Simulation summary

## C₅Ge₃Si₄Sn₄ (space group Pm, #6), -0.75% biaxial strain in the (100) plane
r²SCAN results
V/N: 16.8 Å^3/atom

## cubic O₃SnSr, at 2.5 GPa
r²SCAN results
V/N: 13.3 Å^3/atom
measured: O3SnSr (Pnma) at ambient pressure: volume 13.07 Å³/atom (diffraction)

## CHfNTi (space group P4/mmm, #123)
GGA-PBEsol results
V/N: 10.8 Å^3/atom

## AsB₂N (space group P4̄m2, #115)
GGA-PBE results
V/N: 9.7 Å^3/atom

## GaP₃Sb₂ (space group P6̄m2, #187)
GGA-PBE results
V/N: 25.7 Å^3/atom

## MgCdO2 (space group P4/nmm)
rev-vdW-DF2 results
V/N: 11.6 Å^3/atom

## Se (space group C2/m, #12)
r²SCAN results
V/N: 22.9 Å^3/atom
measured: Se (P21/c): volume 29.25 Å³/atom (150 K, diffraction)

## C₂Ta₃W (space group P3̄m1, #164), P-3m1 order with 12% unlike pairs
r²SCAN results
V/N: 13.5 Å^3/atom